r2SCAN+rVV10 gives BeCd3SeTe3 (P3m1) a computed smallest direct gap of 1.001 eV.
r2SCAN+D3(BJ) predicts that 1T-SnSe2 (P-3m1) (+1.5% uniaxial strain along [11-20]) has a computed smallest direct gap of 1.396 eV. In the lab, unstrained SnSe2 (P-3m1) shows a smallest direct gap of 1.62 eV (optical measurement).
DD-RSH-CAM predicts that the potassium tin hydride K2SnH6 (P-3m1) has a computed smallest direct gap of 3.467 eV.
LDA predicts that the aluminum antimonide AlSb (P4_2/mnm) has a computed smallest direct gap of 0.922 eV. Experimentally, AlSb (F-43m) has a smallest direct gap of 2.3 eV (300 K).
r2SCAN+D3(BJ) predicts that LaTaO4 (Cmc21) (+2% uniaxial strain along [010], other dimensions held) has a computed smallest direct gap of 4.128 eV.
HSE12s gives Cd3Sn3S4Se2 (P3m1) (cell parameters taken from Pb3Sn3S4Se2) a computed smallest direct gap of 0.827 eV.
optB88-vdW predicts that Mg2RuH6 (Fm-3m) has a computed smallest direct gap of 3.114 eV.
HSE gives the calcium zinc telluride CaZn3Te4 (P-4m2) a computed smallest direct gap of 2.183 eV.
LDA predicts that GeSi5 (Imm2) (-1.5% uniaxial strain parallel to [010]) has a computed smallest direct gap of 0.893 eV.
sX-LDA predicts that KHI2 (I4/mcm) has a computed smallest direct gap of 4.460 eV and a hole mass (harmonic mean over directions) of 0.672 m_e.
LDA gives half-Heusler TiIrAs (under 4 GPa pressure) a computed smallest direct gap of 1.095 eV.
r2SCAN+D3(BJ) predicts that CIN (R3m) (under 4 GPa pressure) has a computed smallest direct gap of 4.388 eV.
r²SCAN predicts that Rb2TiCl4Br2 (I4/mmm) ((001) biaxial strain, ε∥ = +2.4%, ε⊥ = 0) has a computed smallest direct gap of 2.085 eV.
r²SCAN predicts that MgCd3SeTe3 (P3m1) (uniaxial ε_[11-20] = +1.5%, ε⊥ = 0) has a computed smallest direct gap of 0.996 eV.
HSE predicts that the rubidium sodium cadmium telluride RbNaCdTe2 (I-4m2) has a computed smallest direct gap of 1.835 eV.
TASK gives GeO2 (Ima2) (-2% uniaxial strain along [100]) a computed smallest direct gap of 5.828 eV. When unstrained GeO2 (rutile, P42/mnm) is measured, the band gap is 4.68 eV (10 K, optical absorption).
SCAN+rVV10 gives the rubidium cadmium bismuth iodide RbCdBiI6 (P312) (under 6 GPa pressure) a computed smallest direct gap of 2.651 eV.
HSE12s gives the tin silicide SnSi3 (R-3m) a computed smallest direct gap of 0.899 eV.
HISS predicts that the indium zirconium fluoride In2ZrF6 (C2/m) has a computed smallest direct gap of 4.053 eV.
B3PW91 predicts that Cd5S2SeTe2 (R3m) has a computed smallest direct gap of 1.156 eV.
GGA-PBEsol gives Ga2AlBN4 (P-42m) (applied [100]–[001] shear of +1.5%) a computed smallest direct gap of 2.886 eV.
HSE gives the gold indium aluminum selenide Au2InAlSe4 (I-4) (cell parameters taken from Ag2InAlSe4) a computed smallest direct gap of 0.451 eV.
rVV10 gives Sn2PtS3Se3 (Cm) a computed smallest direct gap of 0.928 eV.
GGA-PBEsol gives Cu2InScSe3S (P1) (on the lattice of Cu2InAlSe3S) a computed smallest direct gap of 1.025 eV.